At the DFT (PBEsol) level, a neutral Co interstitial in Co₂Al₂Ge in P-3m1 (supercell size: 30 atoms) shows a density of states within about 0.4 eV of the Fermi level of 0.529 states/eV per atom.
At the DFT (PBEsol) level, Hf₃Co₂Cu in P4/mmm shows a density of states within about 0.2 eV of the Fermi level of 0.837 states/eV per atom, a shear modulus (Hill average) of 55.99 GPa, a Young's modulus (Hill average) of 150.9 GPa, an elastic constant C11 of 250.4 GPa, an elastic constant C12 of 129.2 GPa and an elastic constant C13 of 122.1 GPa.
According to r2SCAN+SOC, the (311) Pt surface in Fm-3m (4.7 Å thick layer) has a work function of 5.79 eV. When Pt (fcc, Fm-3m) is measured, the work function is 5.65 eV (298 K).
According to optB88-vdW, a neutral Sn-on-Te antisite in AgSn2TeSe3 in R-3m (28-atom cell) has a density of states within about 0.4 eV of the Fermi level of 0.339 states/eV per atom.
At the DFT (PBEsol) level, the (001) TiIrGe surface in Pnma (11.0 Å thick layer) shows a theoretical band gap of 0.00 eV. As measured, bulk TiIrGe (Pnma) has a band gap of 0 eV (a metal, no gap).
At the hybrid DFT (HSE06) level, the (100) IrPtNi₂Al₄ surface in I4mm (4.1 Å thick layer) (remark: doubtful: it includes the strain energy of another functional's geometry) shows a surface energy of 1.86 J/m2.
According to DFT (PBEsol), ZrCoGe in Pnma has a formation energy of -0.79 eV/atom.
At the rev-vdW-DF2 level, a neutral vacancy on the Zr sublattice (site 4 of 4) in ordered Hf₀.₂Zr₀.₈Se₁.₄Te₀.₆ in P3m1 (45-atom supercell, referenced to the pure elements) (remark: doubtful: it includes the strain energy of another functional's geometry) shows a formation energy of 7.05 eV.
At the SevenNet-0 (machine-learned potential) level, Mn₄Rh₈Al₃Si in Pm-3m shows a shear modulus (Hill average) of 41.39 GPa, a Young's modulus (Hill average) of 116.7 GPa, a highest zone-centre vibration of the computed cell of 270.4 cm⁻¹, an energy of mixing from MnRh2Al and MnRh2Si in the Fm-3m structure of -1.109 meV/atom, a Poisson's ratio (Hill average) of 0.410 and a longitudinal speed of sound in a polycrystal of 5.583 km/s.
According to rMS-RPBEl, Sc6P3Sb2Bi in C2/m has a theoretical band gap of 0.00 eV.
According to DFT (PBEsol), the (100) BeZn₃Te₄ surface in I-42m (11.9 Å thick layer) has a theoretical smallest direct gap of 1.065 eV.
According to hybrid DFT (HSE06), ordered In₀.₂₅Al₀.₇₅P₀.₇₅As₀.₂₅ in Pm has a shear modulus (Hill average) of 44.18 GPa, a Young's modulus (Hill average) of 112.2 GPa, a Poisson's ratio (Hill average) of 0.270, a Vickers hardness (empirical estimate) of 6.672 GPa, a longitudinal speed of sound in a polycrystal of 6.425 km/s and a transverse speed of sound in a polycrystal of 3.608 km/s.
According to DFT (r2SCAN), the (010) Rh₄NiZn surface in C2/m (7.9 Å thick layer) has a surface energy of 2.57 J/m2.
According to M08-HX, In substituting for Ga (site 2 of 4) in Ga4Al2AsSb5 in P1 (1 in 12) has a theoretical widest gap near the Fermi level of 2.820 eV and a theoretical gap between filled and empty levels of 2.820 eV.
At the DFT (r2SCAN) level, a neutral vacancy on the O sublattice (site 7 of 8) in HfTi₂GeO₈ in Pm (24-atom supercell, referenced to the pure elements) shows a formation energy of 6.26 eV.
At the rMS-RPBEl level, Au substituting for Ni in VNi in P4/nmm (1 in 16) (remark: doubtful: it includes the strain energy of another functional's geometry) shows a substitution energy of 0.50 eV.